Experiment gives GeSe (Pnma) a bulk modulus of 37.9 GPa. rock-salt GeSe (Fm-3m) was studied in DFT (r2SCAN), where its bulk elastic modulus equals 62 GPa.
the gallium yttrium nitride GaYN2 (P4/mmm) was studied in PET-MAD-S 1.6 (machine-learned potential), where its bulk elastic modulus equals 178 GPa.